Simulation summary

* CrMo2CN2 [P-6m2], (11-20) surface, 5.6 Å film: HSE06 hybrid DFT (remark: doubtful: it includes the strain energy of another functional's geometry) surface energy 2.72 J/m2
* InGaAlN3 [Cc]: r2SCAN meta-GGA lattice constant a 9.838 Å, lattice constant b 5.664 Å, lattice constant c 5.269 Å, β of the conventional cell 90.09 °
* La2Zr2O5Te2 [I4/mmm]: SevenNet-0 (machine-learned potential) (remark: without LO-TO splitting) highest zone-center phonon frequency 613 cm-1
* Ag2InGaSe2Te2 [C2]: HSE06 hybrid DFT calculated widest gap near the Fermi level 1.166 eV, calculated gap between filled and empty levels 1.166 eV
* Cu3InO6 [Cmmm], Ag substituting for Cu (4-fold site), 1 in 9: r2SCAN meta-GGA density of states within about 0.4 eV of the Fermi level 0.184 states/eV per atom, spin polarisation near the Fermi level -16.32 %, net spin moment of the cell 11.85 μB, largest spin moment on one atom 0.974 μB
* WMnNi2 [I4/mmm]: DFT (PBEsol) elastic constant C12 230.2 GPa, elastic constant C13 203.7 GPa, elastic constant C33 386.9 GPa, elastic constant C44 166.5 GPa, largest spin moment on one atom 1.849 μB, Poisson's ratio (Hill average) 0.308
* BaCrP2O7 [P-1]: DFT (PBEsol) volume 13.2 Å³/atom; vs measured: volume 13.11 Å³/atom (diffraction)
* CaPb2O5 [P-1]: MACE-MPA-0+D3(BJ) (machine-learned potential) volume 14.9 Å³/atom
* SrRuGa [P4/nmm]: DFT-LDA density of states within about 0.2 eV of the Fermi level 0.687 states/eV per atom
* Ca3CoIn3Sn2 [P-62m], neutral Ca-site vacancy, 27-atom supercell, elemental reference states: r²SCAN+rVV10 (remark: doubtful: it includes the strain energy of another functional's geometry) formation energy 1.85 eV
* Ca2Rh3P [R-3m], Ni substitutional on Rh, 1/12 substitution: r2SCAN meta-GGA lattice constant a 5.467 Å, lattice constant c 11.55 Å, mean distance from the doped site to its 12 nearest neighbours 2.814 Å, change in volume per atom -0.844 %
* Pt4AgPdGe2 [Cm]: MGGAC density of states within about 0.4 eV of the Fermi level 0.327 states/eV per atom
* HfO2 [P4_2/nmc], (101)-oriented surface, film thickness 14.6 Å: r2SCAN meta-GGA ionization energy 7.05 eV
* ZrTi2Fe3 [P4/mmm], neutral Fe-site vacancy (next to 6 Fe, 4 Ti and 4 Zr), 54-atom supercell, elemental reference states: AM05 (remark: doubtful: it includes the strain energy of another functional's geometry) formation energy 1.48 eV
* Zr4NiGe [I422]: MS1 density of states within about 0.2 eV of the Fermi level 1.141 states/eV per atom
* InSb3S2Te4 [P1], sheet, 1 layer: HSE06+D3(BJ) ionization energy 5.80 eV
* RbK2Br3 [P1]: HSE06 hybrid DFT formation energy -1.90 eV/atom
* Sn2O3 [C2/m], neutral O-site vacancy (site 1 of 3), supercell of 30 atoms, under oxygen-rich conditions: BLYP (remark: doubtful: it includes the strain energy of another functional's geometry) formation energy 3.34 eV
* RhNbO4, thin (001)-oriented layer, slab thickness of about 13 Å, indexed in the ordered cell, O atoms nearest the surface replaced with S: HSE06 hybrid DFT ionization energy 6.36 eV
* BaPbHf2O6 [Amm2], neutral O-site vacancy (2-fold site), 30-atom supercell, elemental reference states: HSE06 hybrid DFT formation energy 5.23 eV
* ordered SrMg0.8Zn0.2 [P4/mmm], Al substitutional on Zn, 1/4 substitution: r2SCAN meta-GGA substitution energy -0.01 eV
* Cd2HgO3 [R-3m]: DFT (PBEsol) (remark: without LO-TO splitting) highest zone-center phonon frequency 646 cm-1
* Na4InBr5 [I4/m], (100)-oriented surface, film thickness 9.6 Å: PET-MAD-S 1.6+D3(BJ) (machine-learned potential) surface energy 0.25 J/m2
* D019 WIr3 [P6_3/mmc], (10-10)-oriented surface, film thickness 4.8 Å: HSE06 hybrid DFT work function 4.98 eV